Task: estimate the a learned potential, at 300 K with vibrations, on a structure that the potential relaxed and DFT didn't result for Zn3Te2Se in Cc.
Answer: volume at 300 K from a machine-learned potential including vibrational effects 26.37 Å^3/atom

Task: estimate the r²SCAN result for SnGaZnSb3 in Imm2.
Answer: computed electronic band gap 0.00 eV

Q: What does r²SCAN+rVV10 give for the (01-12) surface of Y2Rh3Al in R-3m?
A: The surface energy per unit area is 1.89 J/m².

Q: What does r²SCAN give for Ta2LaN4 in Cmcm?
A: The formation energy per atom is -1.47 eV/atom.

Task: estimate the r²SCAN result for TiBa3O5 in I4/mcm.
Answer: STH level depth 1.30 eV and EST(h⁺) 0.52 eV

Task: estimate the HSE06 result for AlAgSeS in Cc.
Answer: computed electronic band gap 2.72 eV

Task: estimate the r²SCAN+U result for Fe4Ti2O9 in P1.
Answer: V/N 10.5 Å^3/atom

Q: What does r²SCAN give for AgPd2 in I4/mmm?
A: The magnetization M is 0.00 μ_B/atom.

Q: What does r²SCAN+rVV10 give for Zn3K4F10 in I4/mmm?
A: The computed electronic band gap is 4.77 eV.

Q: What does band alignment in G0W0 (on r²SCAN's bands) give for Sm2SrS2F4(0 0 1) surface in I4/mmm (remark: about 1.6 eV less on a face of like energy; 4f levels left out)?
A: The G0W0 ionization potential is 7.79 eV, the G0W0 electron affinity is 4.32 eV and the OER overpotential χ(O₂) supplied by the G₀W₀ valence band edge at pH 7 is 2.54 eV.

Q: What does HSE06 give for Y3Sn6N11 in P4bm?
A: The computed min. direct gap is 2.06 eV.

Task: estimate the r²SCAN result for TiSc2O5 in Pnma.
Answer: computed electronic band gap 3.72 eV

Q: What does r²SCAN+rVV10, against HSE06's band edges give for an interstitial Ni atom in MgAg2GeSe4 in I-4?
A: The EC − ED is 0.85 eV and the min(ET − EV, EC − ET) for the deepest defect level is 0.73 eV.

Q: What does HSE06, as a correction to r²SCAN give for the (111) surface of HfSnO4 in P2/c (against: InP) (remark: about 0.3 eV less on a face of like energy)?
A: The ionisation potential at the HSE06 level is 8.60 eV and the EA (HSE06) is 3.39 eV.

Q: What does r²SCAN+rVV10 give for CuCs3S2(11-20) surface in R-3c?
A: The surface energy per unit area is 0.26 J/m².

Task: estimate the r²SCAN result for AlPr3N in Pm-3m.
Answer: shear modulus μ 55 GPa and E 133 GPa

Q: What does r²SCAN give for NbTi2O5(1 1 0) surface in C2/m?
A: The surface energy per unit area is 1.09 J/m².

Q: What does r²SCAN+D4 give for Si2Te in Cmcm?
A: The incompressibility is 35 GPa.

Q: What does RPBE give for D022-Mn3Ge(1 1 2) surface (remark: on (112), next to Ge and Mn)?
A: The final-state energy EFS for N2 dissociation (adjacent fragments, RPBE) is 0.13 eV.

Task: estimate the r²SCAN+U result for CoCs2SiO4 in Cmc21.
Answer: formation energy per atom -2.26 eV/atom

Task: estimate the r²SCAN+rVV10 result for CuZr3O in Cmcm.
Answer: magnetization M 0.00 μ_B/atom

Q: What does r²SCAN give for TbHfON in R3m?
A: The formation energy per atom is -2.38 eV/atom.

Task: estimate the r²SCAN result for AuPd4(1 1 0) surface in I4/m.
Answer: surface energy per unit area 1.73 J/m²

Task: estimate the r²SCAN result for Bi4As2Se3(0001) surface in P-3m1.
Answer: ionization potential (IP) 5.86 eV

Q: What does r²SCAN give for the (510) surface of Ni3Pt7 in C2/m?
A: The vacuum work function is 5.29 eV.

Q: What does r²SCAN give for MgZn2S3 in Cc?
A: The formation energy per atom is -1.20 eV/atom.

Task: estimate the r²SCAN result for Co15Fe2Zr2 in R-3m.
Answer: elongation of the Wulff polyhedron 1.03, equilibrium morphology flatness 1, area fraction of the dominant facet family in the Wulff shape 20 %, average surface energy γ_avg of the Wulff particle 2.39 J/m², energy of formation of a 5 nm nanocrystal 0.132 eV/atom and sphericity Ψ of the equilibrium particle shape 0.97

Task: estimate the r²SCAN result for the (101) surface of Zr2Cr4Si5 in Ibam.
Answer: vacuum work function 4.06 eV

Task: estimate the r²SCAN result for NiScSi(2 0 1) surface in Pnma (no spin).
Answer: vacuum work function 3.76 eV

Task: estimate the r²SCANh result for Zn12W11O44(SO4) in C2.
Answer: magnetization M 0.00 μ_B/atom

Task: estimate the rev-vdW-DF2 result for ikunolite (Bi4S3) in R-3m.
Answer: V/N 28.4 Å^3/atom
As measured, it has a volume of 27.83 Å³/atom (diffraction).

Task: estimate the r²SCAN result for InRh3Ho2 in R-3m.
Answer: root-mean-square Fermi speed ⟨v_F²⟩^(1/2) 4.57 10⁵ m/s, ωp,a 3.21 eV, plasma frequency along the b axis 3.21 eV and c-axis plasma frequency 4.90 eV